β-acetonitrile (C2H3N) by rVV10 -> mean atomic volume 10 Å³ per atom [lab value: volume 10.74 Å³/atom (206 K, diffraction)]